Computed values

Crystal	Symmetry	Case	Functional	Volume [Å³ per atom]	measured
monoclinic Nb2Ta3TiC3	Cm, #8	+1% biaxial strain in the (001) plane	PBEsol	13.7	-
cubic potassium cadmium fluoride	Pm-3m, #221	-	PBE	17.9	KCdF3 (Pnma): volume = 16.13 Å³/atom (diffraction)
MgTa2O6	P42/mnm	-	PBE	11.7	volume = 11.38 Å³/atom (diffraction)
trigonal TiMo2N3	P-3m1, #164	at 1.5 GPa	MACE-MPA-0 (machine-learned potential)	10.1	-
monoclinic Si4GeCSn2	Pm, #6	-	PET-OMat-S (machine-learned potential)	21.4	-
KBiTi2O6	P4/mmm	-	r2SCAN	11.9	-
LaYGa2O6	P4/mmm	at 4 GPa	PBE	11.4	-
W3MoS4Te4	P3m1	-1% biaxial strain in the (0001) plane	rev-vdW-DF2	21.0	-